Calculated properties

When Mg2ZnCdS3Se [P4/mmm] is calculated with WC, the mean atomic volume is 18 Å³/atom.
When Pd₃Pt₃Ge₈ [P2/m, #10] is calculated with GGA-PBEsol, the mean atomic volume is 17 Å³/atom.
When Hg3Zn3Se2S2Te2 [Cm] is calculated with PET-OMat-S (machine-learned potential), the mean atomic volume is 28 Å³/atom.
When Tl₂HgSnTe₄ [I-42m, #121] is calculated with HSE06, the mean atomic volume is 34 Å³/atom. As measured, it has a volume of 31.54 Å³/atom (175 K, diffraction).
We ran GGA-PBEsol on Pb₂CdSSe₂ [C2, #5] (remark: doubtful: it relaxed to a cell whose proportions differ from the given one's by over 8%) and found that its mean atomic volume is 25 Å³/atom.
When Lu₃TeSe₂H₃ [R32, #155] is calculated with SCAN+rVV10, the mean atomic volume is 16 Å³/atom.
When MnNi₄Ge₆ [I-42m, #121] is calculated with r²SCAN, the mean atomic volume is 15 Å³/atom.
We ran HSE06 on La₂Rh₃Hg [R-3m, #166] and found that its mean atomic volume is 20 Å³/atom.
When ScAlN₂ [P-4m2, #115] is calculated with GGA-PBEsol, the mean atomic volume is 12 Å³/atom.
We ran rev-vdW-DF2 on Pb₂TeS [Pmmm, #47] and found that its mean atomic volume is 30 Å³/atom.
We ran N12 on Hf₃Pd₃BiSb₂ [P-62m, #189] and found that its mean atomic volume is 19 Å³/atom.
We ran PET-OMat-S (machine-learned potential) on ScRh₄In₃ [C2/m, #12] and found that its mean atomic volume is 17 Å³/atom.
When In₃AlGaP₂As₃ [Pm, #6] is calculated with MACE-MPA-0 (machine-learned potential), the mean atomic volume is 26 Å³/atom.
We ran r2SCAN+D3(BJ) on Ga₂Te₅ [Cmc2₁, #36] and found that its mean atomic volume is 32 Å³/atom.
We ran r²SCAN on In₂Al₈N₈SbAs [P-4, #81] and found that its mean atomic volume is 14 Å³/atom.
When Cs₂PbBrI₃ [Immm, #71] is calculated with MACE-MPA-0 (machine-learned potential), the mean atomic volume is 53 Å³/atom.
When SrRh₃Zn₂ [P6/mmm, #191] is calculated with BEEF-vdW, the mean atomic volume is 18 Å³/atom.
When fcc Zr is calculated with GGA-PBEsol, the mean atomic volume is 22 Å³/atom. When Zr (Im-3m) is measured, the volume is 23.72 Å³/atom (diffraction).
We ran PET-OMat-S (machine-learned potential) on Hf2InC MAX phase [P63/mmc] and found that its mean atomic volume is 18 Å³/atom.
We ran GGA-PBEsol on Pt₅In₂Ga [Pbam, #55] and found that its mean atomic volume is 16 Å³/atom.
When Ba₃In₂O₄S₂ [I4/mmm, #139] is calculated with HSE06, the mean atomic volume is 20 Å³/atom.
We ran r²SCAN on Bi3O4I [P4/mmm] and found that its mean atomic volume is 19 Å³/atom.
When Nb4Co3PtGe4 [Pm] is calculated with GGA-PBEsol, the mean atomic volume is 14 Å³/atom.
We ran r²SCAN on HgZn₄S₃Te₂ [Cm, #8] and found that its mean atomic volume is 24 Å³/atom.